DFT results

[DFT-PBEsol] rock-salt NaBr (Fm-3m), at 4.5 GPa: atomic volume = 22.4 Å3/atom; vs experiment: NaBr (Fm-3m) at ambient pressure: volume = 26.64 Å³/atom (diffraction)
[SevenNet-l3i5 (machine-learned potential)] ordered NaTa0.5Nb0.5O3 (P4/m, tetragonal): E_form = -2.53 eV atom⁻¹
[DFT-PBE] ScAl2BN4 (P3m1, trigonal): a = 3.104 Å, c-axis lattice parameter = 10.07 Å, mass density = 3.278 g/cm³, avg. NN distance r_NN = 1.800 Å
[DFT-r2SCAN] SnPbHf2O6 (Amm2): mass density = 9.139 g/cm³, avg. NN distance r_NN = 2.072 Å, a = 8.167 Å, cell parameter along the b axis = 5.831 Å, c-axis lattice parameter = 5.943 Å, mean distance between the lead site and the 5 closest atoms = 2.593 Å
[PBE+U] Mg2CoO3F (Pnma): atomic volume = 12.3 Å3/atom
[GFN1-xTB (tight binding)] Co3NiSi4 (R3, rhombohedral), (0001) plane strained biaxially by +1.5%: atomic volume = 11.8 Å3/atom
[DFT-PBEsol] lutetium(III) oxide (Lu2O3) (P-3m1, trigonal), cell parameters taken from La2O3: calculated band-gap energy = 2.59 eV; vs experiment: unstrained Lu2O3 (Ia-3): band gap = 5.5 eV (optical edge)
[DFT-PBE] Sr3NbRu2O9 (Cmmm, orthorhombic), (001) plane strained biaxially by -1%: atomic volume = 12.6 Å3/atom
[DFT-PBE] SrPbTi2O6 (Fm-3m) (remark: doubtful): hole eff. mass (directional harmonic avg.) = 1.434 mₑ
[DFT (LDA)] WMoO6, sheet (remark: doubtful): electron affinity (EA) = 7.78 eV
[GW (G0W0 from PBEsol)] 4H-germanium carbide: calculated direct band gap = 4.168 eV
[MACE-MPA-0 (machine-learned potential)] MoRu (P-6m2, hexagonal), (0001) plane strained biaxially by -3.6%: strain energy per atom = 58.92 meV per atom, average of the two in-plane principal stresses (tension taken as positive) = -19.81 GPa